InCuHfSe3 (space group Cmcm, No. 63) / GGA-PBEsol / cell length a: 3.753 Å / b lattice parameter: 14.13 Å / c lattice constant: 9.916 Å / crystal density: 7.498 g cm⁻³ / average nearest-neighbour interatomic distance: 2.576 Å
Sc3CuIn2 (space group P4/mmm, No. 123) / HSE12 / cell volume per atom: 20.7 Å3/atom
YAuAl2 (space group Cmcm, No. 63) / GGA-PBEsol / bulk modulus K: 105 GPa
D019 MoIr3 / HSE / cell volume per atom: 14.1 Å3/atom; vs lab value: volume = 14.29 Å³/atom (diffraction)
Ca3MgO4 (space group Cmmm, No. 65), uniaxial strain ∥ [001]: +1.6%, transverse dimensions constant / r²SCAN / theoretical Eg: 4.47 eV
LiIn2SbTe2 (space group I-4m2, No. 119), biaxial ε∥ = -0.75%, (110) plane / PET-OMAD-S (machine-learned potential) / strain energy Es: 0.456 meV atom⁻¹ / average in-plane stress (σxx + σyy)/2 (tensile > 0): -0.296 GPa
ZrNi2 (space group Fd-3m) / TM / cell volume per atom: 13.7 Å3/atom; vs lab value: volume = 13.78 Å³/atom (diffraction)
VTa2 (space group I4/mmm, No. 139) / r²SCAN / crystal density: 13.84 g cm⁻³ / average nearest-neighbour interatomic distance: 2.733 Å / cell length a: 3.190 Å / c lattice constant: 9.735 Å / average distance from the Ta site to its 14 nearest neighbors: 2.971 Å
CsRbZnS (space group F-43m) / WC / electron effective mass: 0.30 m0
Hf2PtS6 (space group P-3m1, No. 164) / r²SCAN+D3(BJ) / formation enthalpy: -1.43 eV atom⁻¹
Ca4AsSbO (space group I4mm), -0.8% biaxial strain in the (100) plane / GGA-PBEsol (remark: without LO-TO splitting) / top zone-centre optical mode: 403 cm⁻¹
Sr2Ir2InSi (space group P4mm, No. 99) / PET-OMat-S (machine-learned potential) / elastic stiffness coefficient c44: 23.74 GPa / Poisson's ratio (Voigt–Reuss–Hill average): 0.195 / speed of sound (longitudinal, polycrystalline): 3.398 km s⁻¹ / polycrystalline transverse sound velocity: 2.091 km s⁻¹ / Debye temperature from elastic constants: 235.9 K